At the DFT-r2SCAN level, TaVN (P4/nmm) shows a calculated band gap of 0.00 eV.
At the DFT-PBEsol level, 2H-LiTaS2 (P6_3/mmc, no. 194) (remark: without LO-TO splitting) shows a maximum zone-center phonon frequency (no LO-TO splitting) of 467 cm-1.
At the DFT-PBEsol level, CrPd4Au3 (I4/mmm, no. 139) shows a mass density of 14.52 g/cm³, an average distance from each atom to its closest neighbor of 2.743 Å, an a-axis lattice constant of 3.984 Å, a c-axis length of 15.39 Å and a ⟨dNN⟩ (Pd site, 12-fold coordination) of 2.786 Å.
According to DFT-HSE06, ordered In0.25Ga0.75P0.25As0.5Sb0.25 (P1, no. 1) has a calculated Eg^dir of 0.911 eV and a direction-averaged hole mass mh (harmonic mean) of 0.133 m_e.
At the HSE06+D3 level, ZrSnPtS6 (P3m1, no. 156) ((0001) plane strained biaxially by +1%, remaining dimensions unchanged) shows an average distance from each atom to its closest neighbor of 2.502 Å, a d_min(Sn–first shell) of 2.555 Å and a maximum distance from Sn to its first-shell neighbors of 2.556 Å.
According to DFT-PBEsol, ordered Cs0.5K0.5CaAs (P4mm, no. 99) has an index of refraction at 193 nm of 1.075, an extinction coefficient k at 193 nm of 1.283 and a polarization-averaged long-wavelength refractive index of 2.482.
According to DFT-HSE06, Ca3Y3As2PS3 (Cm, no. 8) has a formation energy per atom of -1.99 eV atom⁻¹.
According to EAM (force field), CoNi4 (I4/m, no. 87) (shear strain of +3% between the [110] and [001] directions) has a strain energy per atom of 3.702 meV per atom and a τ of 3.588 GPa.
At the CHGNet 0.3.0 (machine-learned potential) level, Ti3Ru2Ir (I4/mmm) shows a mean atomic volume of 14.8 Å^3/atom.
At the PBEsol+D3(BJ) level, In2AlN3 (Cm, no. 8) (remark: doubtful: it includes the strain energy of another functional's geometry) shows a formation energy per atom of -0.48 eV atom⁻¹.
At the r2SCAN+D3(BJ) level, indium monoselenide (C2/m, no. 12) (+2% uniaxial strain parallel to [100]) (remark: doubtful: it relaxed to a cell whose proportions differ from the given one's by over 8%) shows a mean atomic volume of 26.6 Å^3/atom.
According to DFT-r2SCAN, NaCl-type tin selenide (biaxial ε∥ = +2.25%, (111) plane) has a mean atomic volume of 27.7 Å^3/atom. Experimentally, unstrained SnSe (Fm-3m) has a volume of 27.27 Å³/atom (diffraction).
At the LDA+SOC level, Mn2NiSn (P4/mmm, no. 123) shows a D(E) averaged from about 0.2 eV below to about 0.2 eV above EF of 0.946 states/eV per atom, a largest atomic spin magnetic moment of 2.862 Bohr magnetons and a maximum magnitude of the site-projected orbital moment of 0.020 Bohr magnetons.
According to HSE12s, Ba2FeTaO6 (P4/mmm) (+1.6% biaxial strain in the (001) plane) (remark: not the ground state) has a net magnetic moment μ of 0.50 μ_B/atom.
At the DFT-PBEsol level, ErZrBi (P4/nmm) (at 3 GPa) shows an a-axis lattice constant of 4.341 Å, a c-axis length of 8.057 Å, a mass density of 10.22 g/cm³, an average distance from each atom to its closest neighbor of 3.088 Å, a d_min(Er–first shell) of 3.114 Å and a maximum distance from Er to its first-shell neighbors of 3.470 Å.
According to DFT-HSE06, Ca3BeN2O (P4/mmm, no. 123) has a formation energy per atom of -1.54 eV atom⁻¹.
At the DFT (LDA) level, MgCdZn2O4 (R3m) (+3% biaxial strain in the (11-20) plane, other dimensions held) shows an electron effective mass m* of 0.14 m_e.
According to r2SCAN+D3(BJ), TiGaBr6 (R-3, no. 148) has a calculated band gap of 0.00 eV.
At the DFT-PBEsol level, Fe2CoPt2Ni3 (Pmmm, no. 47) (-2.25% uniaxial strain parallel to [100]) shows a net magnetic moment μ of 1.28 μ_B/atom.
According to r2SCAN+SOC, WAs (Cmcm, no. 63) has a formation energy per atom of 0.21 eV atom⁻¹.
At the MACE-MPA-0 (machine-learned potential) level, TiMnS8 (P422) shows an elastic tensor component C44 of 8.66 GPa, a Poisson's ratio (Hill) of 0.317, a longitudinal sound speed in the polycrystalline material of 4.820 km s⁻¹, a polycrystalline transverse sound velocity of 2.496 km s⁻¹ and an elastic Debye temperature θD of 313.8 K.
At the DFT-r2SCAN level, Mg2Hg3Zn2Te7 (R3m, no. 160) shows a formation energy per atom of -0.52 eV atom⁻¹.
At the LAK level, Sn3Bi2Se3Te3 (C2/m, no. 12) shows a D(E) averaged from about 0.4 eV below to about 0.4 eV above EF of 0.272 states/eV per atom.
At the DFT-r2SCAN level, bismuth phosphate (I4_1/amd, no. 141) shows a strong-absorption edge at α = 10 × 10⁴ cm⁻¹ of 5.226 eV, an optical reflectivity at a wavelength of 589 nm of 11.47 %, an index of refraction at 589 nm of 2.024, an extinction coefficient k at 589 nm of 0.000, an index of refraction at 193 nm of 2.382 and an extinction coefficient k at 193 nm of 1.065.